## Zn$_{6}$S$_{5}$Se [C222]
DFT (PBEsol) results
calculated band gap: 1.90 eV

## wurtzite-stannite Ag$_{2}$HgSnS$_{4}$
HSE06 hybrid DFT results
calculated band gap: 1.07 eV
measured: band gap = 1.32 eV (wurtzite-stannite)

## Sr$_{2}$GeSe$_{4}$ [Ama2]
HSE06 hybrid DFT results
calculated band gap: 2.77 eV
measured: band gap = 2.0 eV (optical)

## AsSeCl [C2/m], 2D slab, 2 layers
DFT-LDA results
calculated band gap: 1.10 eV

## BaLaTe$_{2}$(11-20) slab [R-3m], 11.6 Å film
HSE06 hybrid DFT results
calculated band gap: 0.00 eV

## TiRhGe, thin (11-20)-oriented layer, about 9 Å thick (on the ordered crystal's own axes)
HSE06 hybrid DFT results
calculated band gap: 0.00 eV

## InSnBi [I4mm]
HSEsol results
calculated band gap: 0.00 eV

## CaSc$_{2}$Pt$_{3}$(101) slab [P4/mmm], 12.4 Å film
HISS results
calculated band gap: 0.00 eV

## 4Hb-TaS2 [P63/mmc], sheet, 2 layers
r2SCAN+D3(BJ) results
calculated band gap: 0.00 eV

## magnesium carbodiimide(10-10) slab [R-3m], 7.5 Å film
HISS results
calculated band gap: 1.29 eV

## La6In2N [Fm-3m], (111) surface, 5.8 Å film
r2SCAN meta-GGA results
calculated band gap: 0.00 eV

## Y$_{3}$Ag$_{2}$Si$_{4}$(010) slab [C2/m], 8.4 Å film
HSE12s+SOC results
calculated band gap: 0.00 eV